monoclinic Ta2VC3 (space group #15) (+3.38% shear, axes [100] and [010]) was studied in DFT-r2SCAN, where its average nearest-neighbor distance ⟨dNN⟩ equals 2.140 angstrom, its shortest bond length from V to its first coordination sphere equals 2.099 angstrom and its longest center-to-vertex distance in the V coordination polyhedron equals 2.315 angstrom.
monoclinic YGa2AlN4 (space group #6) was studied in HSE06@PBE, where its theoretical band gap Eg equals 2.54 eV.
trigonal YLuAl2O6 (space group #164) (at 5 GPa) was studied in DFT-PBEsol, where its lattice parameter a equals 3.367 angstrom, its unit-cell edge length c equals 11.29 angstrom, its ρ equals 6.197 g cm⁻³, its average nearest-neighbor distance ⟨dNN⟩ equals 1.910 angstrom, its shortest bond length from O to its first coordination sphere equals 1.801 angstrom and its longest center-to-vertex distance in the O coordination polyhedron equals 1.944 angstrom.
tetragonal Fe4Co3Pd (space group #123) (P4/mmm atomic arrangement with 33% mixed pairs) was studied in DFT (LDA), where its volume per atom equals 11.2 Å³/atom.
monoclinic Y2Sc2AlN5 (space group #8) (under uniaxial strain of -1.2% in the [100] direction) was studied in DFT-PBEsol, where its reciprocal of the direction-averaged inverse hole effective mass equals 0.525 m_e, its E_strain equals 1.827 meV per atom and its stress along the uniaxial loading direction (positive for tension) equals -3.956 GPa.
Within HSE06@PBE, tetragonal K2GeBr6 (space group #128) is found to have a theoretical band gap Eg of 1.91 eV.
monoclinic Cu2NCl (space group #5) was studied in DFT-PBEsol, where its theoretical band gap Eg equals 0.00 eV.
hexagonal ordered GaTe0.5Se0.5 (space group #187) (under uniaxial strain of +2% in the [11-20] direction) was studied in PET-OMAD-S+D3(BJ) (machine-learned potential), where its volume per atom equals 25.7 Å³/atom.
Within DFT-PBEsol, Hf2TiVN4 (space group P4mm) (-3.6% uniaxial strain along [100]) is found to have a theoretical band gap Eg of 0.00 eV.
Within PET-MAD-S 1.6 (machine-learned potential), monoclinic Ga3AsSb2 (space group #9) (Cc ordering) is found to have an enthalpy of formation of -0.29 eV per atom.
triclinic MgH2MoO5 (space group #2) (under uniaxial strain of +2% in the [001] direction) was studied in DFT-PBE, where its volume per atom equals 12.4 Å³/atom. In experiments on unstrained MgH2MoO5 (P-1), the volume is 11.79 Å³/atom (diffraction).
tetragonal ZrO2 was studied in DFT-HSE06, where its theoretical min. direct gap equals 5.823 eV. In experiments on ZrO2 (tetragonal, P42/nmc), the smallest direct gap is 5.87 eV (film, nanostructure, 5 nm layers in Al2O3 nanolaminate, Al2O3 absorption subtracted, optical transmission and reflection).
tetragonal La2RuAlO6 (space group #123) was studied in DFT-PBEsol, where its net magnetization equals 0.03 μB per atom.
Within DFT-PBEsol, orthorhombic VAsF (space group #65) (remark: not the ground state) is found to have an enthalpy of formation of -1.13 eV per atom.
orthorhombic Sn2HfTiO6 (space group #38) (fixed Pb2HfTiO6 cell) was studied in DFT-PBEsol, where its theoretical min. direct gap equals 1.930 eV.
Within DFT-PBEsol, tetragonal Zr2PtNiGe2 (space group #115) (fixed Ti2PtNiGe2 cell) is found to have an electron effective mass m* of 0.72 m_e.